DFT results

Formula	Symmetry	measured	Method	Remark	Result
CuP$_{10}$	P$\bar{1}$, no. 2	-	rev-vdW-DF2	not checked against measurements	formation enthalpy (from solid Cu and black phosphorus) -0.05 eV per atom
TiSi2	Cmcm	TiSi2 (Fddd): formation enthalpy -160 kJ/mol (mass spectrometry)	r²SCAN+rVV10 on rescaled r²SCAN geometries	-	formation enthalpy -0.57 eV per atom
rock-salt ScN	Fm-3m	formation enthalpy -285 kJ/mol, or -1.48 eV/atom (298 K)	r²SCAN+rVV10//rev-vdW-DF2	not checked against measurements; counts from a magnetic state of an element, which rev-vdW-DF2 finds nonmagnetic	formation enthalpy -2.26 eV per atom
Hf4Al3	P6/mmm	-	r²SCAN+rVV10//rev-vdW-DF2	-	formation enthalpy -0.45 eV per atom
ω-tungsten diboride	-	-	RPBE//rev-vdW-DF2	not checked against measurements	formation enthalpy -0.33 eV per atom
D022 titanium trialuminide	-	formation enthalpy -35 kcal/mol (298 K)	optB88-vdW//rev-vdW-DF2 in VASP	-	formation enthalpy -0.40 eV per atom
MoAl$_4$	Cm, no. 8	-	r²SCAN+rVV10//rev-vdW-DF2	-	formation enthalpy -0.25 eV per atom
WAl12	Im-3	-	r²SCAN+rVV10//rev-vdW-DF2	-	formation enthalpy -0.06 eV per atom
Nb4C3	Pm-3m	-	optB88-vdW//rev-vdW-DF2	not checked against measurements; has imaginary modes	formation enthalpy -0.47 eV per atom
hexagonal vanadium disilicide	-	formation enthalpy -30 kcal/mol (298 K)	rev-vdW-DF2	-	formation enthalpy -0.44 eV per atom
RuP$_3$	P$\bar{1}$, no. 2	-	r²SCAN+rVV10//rev-vdW-DF2	not checked against measurements	formation enthalpy (from solid Ru and black phosphorus) -0.61 eV per atom
Ta2N	P-31m	formation enthalpy -270.7 kJ/mol, or -0.9352 eV/atom (298.15 K, combustion bomb calorimetry)	r²SCAN	-	formation enthalpy -1.01 eV per atom